DFT results

tetragonal Gd2Cu2S5 [P42/m] was studied in DFT-PBEsol, where its magnetic moment equals 1.5 μ_B/atom.
trigonal BaCrPO6 [P312] was studied in PBEsol+SOC, where its magnetic moment equals 0.1 μ_B/atom.
Within DFT-PBEsol, rhombohedral RuNi3Co3Al [R3m] is found to have a magnetic moment of 0.7 μ_B/atom.
tetragonal Ru2CoPt4Cu [P4/mmm] was studied in DFT-PBEsol, where its magnetic moment equals 0.5 μ_B/atom.
Within DFT-r2SCAN, β-cobalt tetraborate (AFM stacking of FM (001) layers) is found to have a magnetic moment of 0.0 μ_B/atom.
Within DFT-r2SCAN, Fe5Co2Pd [I-4m2] is found to have a magnetic moment of 2.2 μ_B/atom.
Measurements on LaCoO3 (phase not stated) find a saturation moment per atom of 0.14 μB (film, 10 K, epitaxially strained on LSAT(111)). Within DFT-HSE06, tetragonal LaCoO3 (lanthanum cobalt oxide) [P4/mbm] is found to have a magnetic moment of 0.0 μ_B/atom.
Within WC, tetragonal Rb3CrO4 [I-42m] is found to have a magnetic moment of 0.1 μ_B/atom.
Within DFT-r2SCAN, cubic MnGa4 [Im-3m] (+2% isotropic strain within the (110) plane) (remark: not the ground state) is found to have a magnetic moment of 0.2 μ_B/atom.
Within PBEsol+SOC, cubic Sr2FeWO6 (SFWO) [Fm-3m] (moments aligned ferromagnetically) is found to have a magnetic moment of 0.2 μ_B/atom.
Within DFT-HSE06, ZrVS2Se2 [P-6m2] is found to have a magnetic moment of 0.2 μ_B/atom.
Within vdW-DF2, Hf2TiIrO8 [C2/m] (-4.5% biaxial strain in the (001) plane, other dimensions held) is found to have a magnetic moment of 0.1 μ_B/atom.
SrMnCl4 [P2/m] (spins up-up-down) was studied in DFT (LDA), where its magnetic moment equals 0.3 μ_B/atom.
As measured, unstrained EuZnIn (alloy, Imma) has a saturation moment per atom of 2.333 μB (in a saturating field, 5 K, magnetisation). orthorhombic EuZnIn [Imm2] (+1.6% isotropic strain within the (001) plane) was studied in DFT-HSE06, where its magnetic moment equals 2.4 μ_B/atom.
ZnMnPd6 [P4/mmm] was studied in DFT-r2SCAN, where its magnetic moment equals 0.6 μ_B/atom.
monoclinic Cr2P2O7 (chromium(II) pyrophosphate) [P21/c] (with the lattice vectors of Co2P2O7) was studied in DFT-PBEsol, where its magnetic moment equals 0.7 μ_B/atom.